Simulation summary

At the revTPSS level, hexagonal molybdenum phosphide (remark: doubtful: it includes the strain energy of another functional's geometry) shows a formation energy per atom of -0.70 eV/atom.
At the GGA-PBEsol level, TaWCN in P31m (on the lattice of TaNbCN) shows an average nearest-neighbor distance ⟨dNN⟩ of 2.214 Å and a mean W-site bond distance (CN = 6) of 2.197 Å.
At the r2SCAN meta-GGA level, ordered Sn0.2Ge0.4Si0.4 in Cm, #8 (+0.5% biaxial strain in the (001) plane) shows a V/N of 23.9 A^3/atom.
According to GGA-PBEsol, TaW3Si3Ge in Pmm2, #25 (-0.8% biaxial strain in the (100) plane) has a distance from tantalum to the furthest atom in its first coordination sphere of 2.948 Å and a (100) out-of-plane strain of 0.783 %.
At the r2SCAN meta-GGA level, SrBi2 in Cmcm, #63 (on the lattice of CaBi2) shows a calculated band gap of 0.00 eV.
Experimentally, unstrained Cu2O (Pn-3m) has a volume of 12.97 Å³/atom (diffraction). At the r2SCAN meta-GGA level, cuprite (cuprous oxide) (-1.2% biaxial strain in the (001) plane) shows a V/N of 12.8 A^3/atom.
According to GGA-PBE, ReTeMoO9 in Amm2, #38 (remark: doubtful) has a mean density of states in a window of roughly ±0.4 eV centred on EF of 0.064 states/eV per atom.
Measurements on unstrained MgV2O4 (Fd-3m) find a volume of 10.66 Å³/atom (diffraction). According to GGA-PBEsol, MgV2O4 in I41/amd, #141 (+0.5% biaxial strain in the (001) plane) has a V/N of 10.3 A^3/atom.
According to rigid-ion Morse (force field), Ba2CaTi3O9 in Cmmm (+2.4% shear strain between [001] and [100]) has a ΔE vs. the undeformed cell of 2.780 meV per atom and a shear component of the stress tensor of 3.006 GPa.
At the HSE06@PBE level, CdAgPO4 in Cmcm, #63 shows a calculated band gap of 2.72 eV.
At the r2SCAN meta-GGA level, TiWGe in P-62m, #189 (+0.5% biaxial strain in the (11-20) plane) shows a mean density of states in a window of roughly ±0.2 eV centred on EF of 0.776 states/eV per atom, a ΔE vs. the undeformed cell of 0.554 meV per atom and a half-trace of the in-plane stress tensor (compression negative) of 1.101 GPa.
According to r2SCAN meta-GGA, FeB-type titanium monosilicide (+2.25% biaxial strain in the (001) plane) has a mean density of states in a window of roughly ±0.2 eV centred on EF of 0.285 states/eV per atom, a ΔE vs. the undeformed cell of 13.97 meV per atom and a half-trace of the in-plane stress tensor (compression negative) of 6.776 GPa.
According to GGA-PBE, Fe2PtNi in P2/m, #10 has a net magnetic moment μ of 1.61 Bohr magnetons per atom.
According to MACE-MPA-0 (machine-learned potential), Fe2CoPd in Pmmm, #47 (-1% biaxial strain in the (010) plane) has a ΔE vs. the undeformed cell of 0.999 meV per atom and a half-trace of the in-plane stress tensor (compression negative) of -1.196 GPa.
At the SevenNet-0 (machine-learned potential) level, GaCdInO4 in R3m (remark: without LO-TO splitting) shows a maximum zone-center phonon frequency (no LO-TO splitting) of 560 1/cm.
According to SCAN, a sheet of InGe2SbS5 (remark: doubtful) has an ionization energy of 5.50 eV.
At the r2SCAN meta-GGA level, Cd3MgZn2O6 in P31m (remark: without LO-TO splitting) shows a maximum zone-center phonon frequency (no LO-TO splitting) of 558 1/cm.
According to PBE+D3(BJ), Cs4AsF in R-3m (remark: doubtful: the gap is so narrow that the bands may be inverted) has a CBM effective mass of 0.19 m0.
At the r2SCAN meta-GGA level, LiFeZrO4 in Imma, #74 shows a largest atomic spin magnetic moment of 4.100 Bohr magnetons.
According to WC, Pd2Cu2InSnBi2 in P3m1, #156 (+3.38% shear strain between [1-100] and [0001]) has a mean density of states in a window of roughly ±0.2 eV centred on EF of 0.362 states/eV per atom.
At the GGA-PBEsol level, zinc silicon nitride (ZnSiN2) in P3m1, #156 shows a V/N of 10.5 A^3/atom.
At the GGA-PBEsol level, YFe2 in Fd-3m (on the lattice of ZrFe2) shows an average nearest-neighbor distance ⟨dNN⟩ of 2.593 Å and a mean Y-site bond distance (CN = 16) of 2.907 Å.
At the DFT-LDA level, LaRh2InPb in I4mm, #107 shows a mean density of states in a window of roughly ±0.2 eV centred on EF of 0.597 states/eV per atom.
At the MACE-MPA-0 (machine-learned potential) level, NbTa2C3 in P-3m1, #164 shows a lowest q = 0 optical phonon frequency ν_opt (minus sign if imaginary) of 89.77 1/cm.
According to GGA-PBEsol, a sheet of SnSb2Te4 has an average nearest-neighbor distance ⟨dNN⟩ of 3.039 Å, a vertical distance between the top and bottom atoms of 11.02 Å, a length of lattice vector a of 4.291 Å and a mean Sn-site bond distance (CN = 6) of 3.116 Å.
At the GGA-PBE level, an atomically thin sheet of ordered WS1.5Se0.5 shows a harmonic mean of the directional hole effective masses of 0.425 m0.
Measurements on CrSi2 (P6422) find a volume of 12.02 Å³/atom (diffraction). According to r2SCAN meta-GGA, C40 chromium disilicide has a V/N of 11.6 A^3/atom.
At the GGA-PBEsol level, W2MoGe3Si3 in Cm, #8 (-0.75% uniaxial strain along [001]) shows a distance from tungsten to the furthest atom in its first coordination sphere of 2.715 Å and an avg. transverse strain εT of 0.112 %.
According to GGA-PBEsol, MgNiH2 in P4/mmm (+1% biaxial strain in the (001) plane) has a mean density of states in a window of roughly ±0.2 eV centred on EF of 0.174 states/eV per atom and an average vF of 7.893 10⁵ m/s.
At the GGA-PBEsol level, PdNiSi2 in P4mm, #99 (at 3 GPa) shows a length of lattice vector a of 3.200 Å, a cell parameter along the c axis of 4.881 Å, a theoretical density of 7.354 g/cc, an average nearest-neighbor distance ⟨dNN⟩ of 2.352 Å, a smallest first-neighbour distance of nickel of 2.302 Å and a distance from nickel to the furthest atom in its first coordination sphere of 2.765 Å.
At the PBE+D3(BJ) level, zinc-blende silicon carbide shows an energy difference ΔE with respect to the P63mc phase of 0.43 meV per atom.
According to PET-OMat-S (machine-learned potential), Ge2V2Te5 in P-3m1 (P-3m1 order with 43% unlike pairs) (remark: doubtful: it includes the strain energy of another functional's geometry) has a ΔE relative to the P-3m1 ordered structure (29% unlike pairs) of -22.19 meV per atom.